Calculations on klockmannite CuSe with r2SCAN+rVV10 yield a volume of 19.6 Å³/atom. Experiment gives it a volume of 19.31 Å³/atom (diffraction).

Calculations on antiperovskite InLu3N (Pm-3m, cubic) with DFT-r2SCAN yield a volume of 20.2 Å³/atom. When InLu3N (Pm-3m) is measured, the volume is 20.39 Å³/atom (diffraction).

Calculations on orthorhombic YSrO2I (Cmcm, orthorhombic) with DFT-HSE06 yield a volume of 23.3 Å³/atom.

With DFT-r2SCAN, we obtain for rhombohedral Ta2SrCs2O7 (R-3m, rhombohedral) a volume of 24.8 Å³/atom.

Calculations on monoclinic SnHg3F6 (C2/m, monoclinic) with r2SCAN+rVV10 yield a volume of 17.0 Å³/atom.

With r2SCAN+rVV10, we obtain for orthorhombic BaLiBr3 (Ama2, orthorhombic) a volume of 28.8 Å³/atom.

Calculations on tetragonal ZnLiCsSe2 (I-4m2, tetragonal) with r2SCAN+rVV10 yield a volume of 25.3 Å³/atom.

With DFT-r2SCAN, we obtain for ZnAl2P4 (P21/c) a volume of 20.2 Å³/atom.

Calculations on tetragonal Be4SrBaN4 (I422, tetragonal) with DFT-r2SCAN yield a volume of 12.7 Å³/atom.

With DFT-HSE06, we obtain for fergusonite YNbO4 (C2/c) a volume of 12.2 Å³/atom. In experiments on it, the volume is 12.22 Å³/atom (diffraction).

With DFT-r2SCAN, we obtain for MoMn (Pm-3m) a volume of 14.2 Å³/atom.

With DFT-PBE, we obtain for Cu5Sn (R32) a volume of 13.7 Å³/atom.

Calculations on trigonal CaLi2O2 (P-3m1, trigonal) with HSE06+D3 yield a volume of 9.9 Å³/atom.

With DFT-r2SCAN, we obtain for cubic OsSeS (P2_13, cubic) a volume of 16.3 Å³/atom.

With r2SCAN+rVV10, we obtain for cubic RhAsSe (P2_13, cubic) a volume of 17.5 Å³/atom.

Calculations on trigonal In5CaN2 (P-3m1, trigonal) with r2SCAN+rVV10 yield a volume of 20.0 Å³/atom.

Calculations on trigonal ThLi2Br6 (P-31m, trigonal) with r2SCAN+rVV10 yield a volume of 28.4 Å³/atom.

Calculations on Bi(OH)S (P21) with r2SCAN+D4 yield a volume of 15.8 Å³/atom.

With r2SCAN+rVV10, we obtain for hexagonal AgMoLi2B4 (P-6m2, hexagonal) a volume of 10.6 Å³/atom.

Calculations on monoclinic IrSb2 (P2_1/c, monoclinic) with DFT-r2SCAN yield a volume of 22.4 Å³/atom.

With r2SCAN+rVV10, we obtain for monoclinic Ti6C3O4 (C2/m, monoclinic) a volume of 10.3 Å³/atom.

Calculations on orthorhombic TlKSe (Pnma, orthorhombic) with DFT-r2SCAN yield a volume of 32.5 Å³/atom.

Calculations on tetragonal BaSi2As2 (P4_2mc, tetragonal) with DFT-r2SCAN yield a volume of 25.3 Å³/atom.

With r2SCAN+rVV10, we obtain for Rb2AgRhI6 (P-3m1) a volume of 37.9 Å³/atom.